Q: What does r²SCAN give for InMo₃N₅ (Cm, #8)?
A: The formation energy is -0.40 eV atom⁻¹.

Q: What does r²SCAN give for InWN₃ (P1, #1)?
A: The formation energy is -0.24 eV atom⁻¹.

Task: estimate the r2SCAN+rVV10 result for CmOI (P4/nmm, #129).
Answer: formation energy -2.87 eV atom⁻¹

Q: What does r²SCAN give for ThZr₃Pt₄ (Pmc2₁, #26)?
A: The formation energy is -1.20 eV atom⁻¹.

Q: What does r²SCAN give for La₄CoC₃ (Pm-3m, #221)?
A: The formation energy is 0.29 eV atom⁻¹.

Task: estimate the r2SCAN+U result for CuFeSc₂O₅ (R3m, #160).
Answer: formation energy -2.73 eV atom⁻¹

Q: What does r²SCAN give for Mg2B5 (C2/m)?
A: The formation energy is -0.01 eV atom⁻¹.

Q: What does r2SCAN+U give for Magnéli phase V₆O₁₁?
A: The formation energy is -2.49 eV atom⁻¹.
Measurements on V6O11 (P-1) find a formation enthalpy of -4099 kJ/mol (powder, 298.15 K, combustion calorimetry).